DFT results

* Cr2ThSi2 [No. 139]: PBEsol DOS within ~0.2 eV of E_F 0.859 states/eV per atom, largest local magnetic moment (spin contribution) 1.992 μB [measured: ordered moment 1.2 μB (for Cr, give or take 0.15, at 1.5 K, by neutron diffraction, on a powder)]
* anatase TiO2 [No. 141], [001] axis strained uniaxially by -0.75%: PBE calculated VBM–CBM gap 2.06 eV [measured: unstrained TiO2 (anatase, I41/amd): band gap 3.2 eV (bulk)]
* ordered Cd0.5Mg0.5S [No. 187]: r²SCAN calculated smallest valence-to-conduction band gap at the same k-point 1.493 eV
* NiPt3Ge2Si2 [No. 6], +1.6% (010) biaxial strain: PBE calculated VBM–CBM gap 0.00 eV
* SnTiSr2O6 [No. 87], under 2 GPa pressure: HSE06 calculated smallest valence-to-conduction band gap at the same k-point 4.595 eV
* InAl [R-3m]: optB88-vdW (remark: without LO-TO splitting) highest-frequency Γ mode without LO–TO splitting 177 cm-1
* PdFe4 [No. 166]: PBE magnetic moment per atom 2.24 Bohr magnetons per atom
* Ta2O5 [No. 55], applied [100]–[010] shear of +1.2%: HSE06@PBE calculated smallest valence-to-conduction band gap at the same k-point 4.824 eV [measured: unstrained Ta2O5 (Amm2): band gap 4.0 eV (powder, diffuse reflectance)]
* ordered Sn0.2Ge0.8S [No. 8]: MACE-MPA-0 (machine-learned potential) (remark: without LO-TO splitting) highest-frequency Γ mode without LO–TO splitting 255 cm-1
* ZrLa4Si2O12 [No. 148], -2.4% (0001) biaxial strain: r²SCAN E(ε) − E(0) 16.45 meV/atom, mean biaxial stress (tension positive) -9.263 GPa
* ZrS2 [No. 29]: GFN1-xTB (tight binding) hole effective mass (harmonic mean over directions) 0.796 m_0
* ordered Hf0.75Zr0.25O2 [No. 25], +1.6% (100) biaxial strain: rSCAN (remark: doubtful) hole effective mass (harmonic mean over directions) 1.237 m_0
* Pd4GeSi [P-6], -1.5% biaxial strain in the (0001) plane: MACE-MPA-0 (machine-learned potential) cell volume per atom 14.8 Å^3/atom
* Pt2MoSi3 [No. 26], +1% (001) biaxial strain: PET-OMAD-S (machine-learned potential) E(ε) − E(0) 3.419 meV/atom, mean biaxial stress (tension positive) 3.679 GPa
* NiRu [No. 123]: PBEsol cell volume per atom 11.9 Å^3/atom
* Sb2STe2 [No. 160], under 6 GPa pressure: PBE+D3(BJ) volume change -9.598 %
* Sr4Al2TaNbO12 [I4/mmm]: r2SCAN+rVV10 (remark: doubtful) CBM effective mass 0.44 m_0
* Bi2S3, sheet, +1% biaxial strain in its plane: r²SCAN mean nearest-neighbour distance 2.633 Å, height difference Δz between the highest and lowest atoms 6.236 Å, shortest Bi nearest-neighbour distance 2.587 Å, distance from bismuth to the furthest atom in its first coordination sphere 3.064 Å
* OsSb2 [Pnnm]: optB88-vdW cell volume per atom 22.8 Å^3/atom [measured: volume 21.24 Å³/atom (298 K, diffraction)]
* AlGaInN3 [No. 8]: PBE shortest Al nearest-neighbour distance 1.860 Å, distance from aluminum to the furthest atom in its first coordination sphere 1.966 Å
* ilmenite TiNiO3, [1-100] axis strained uniaxially by +2.4%: PBE calculated VBM–CBM gap 1.00 eV
* Sn5GeSi4 [Imm2], -3% biaxial strain in the (001) plane, other dimensions held: HSE06@PBE calculated VBM–CBM gap 0.69 eV
* wurtzite ZnSe [No. 186], under 2 GPa pressure: PBEsol cell volume per atom 21.7 Å^3/atom [measured: ZnSe (P63mc) at ambient pressure: volume 22.39 Å³/atom (diffraction)]
* Zn2AsBr [No. 160]: r²SCAN cell volume per atom 25.6 Å^3/atom
* AlInPAs [No. 25], under 2 GPa pressure: PBE distance from aluminum to the furthest atom in its first coordination sphere 2.460 Å, volume change -2.897 %
* Ga2SeS, sheet: PBE0@PBE electron affinity 3.08 eV
* W3GeSi5 [No. 42], under 5 GPa pressure: PBEsol (remark: doubtful) DOS within ~0.2 eV of E_F 0.091 states/eV per atom
* NiPt [Pm-3m], on the lattice of NiHg: PBE (remark: doubtful) Fermi-surface average of v_F 2.448 10⁵ m/s
* Sr4As2O [I4/mmm]: PBEsol (remark: without LO-TO splitting) highest-frequency Γ mode without LO–TO splitting 357 cm-1
* ordered GaAs0.8Sb0.2 [No. 160], [0001] axis strained uniaxially by +2.4%: r²SCAN cell volume per atom 24.3 Å^3/atom
* Al2Ta3Ti3C4 [No. 164]: PET-MAD-S 1.6 (machine-learned potential) isotropic shear modulus μ (Hill approximation) 124.2 GPa, VRH Young's modulus 296.2 GPa, elastic modulus C11 315.4 GPa, elastic modulus C12 78.27 GPa, elastic modulus C13 92.49 GPa, elastic modulus C33 286.8 GPa
* hunchunite (PbAu2): r²SCAN lowest zone-centre optic mode frequency (negative when imaginary) -25.26 cm-1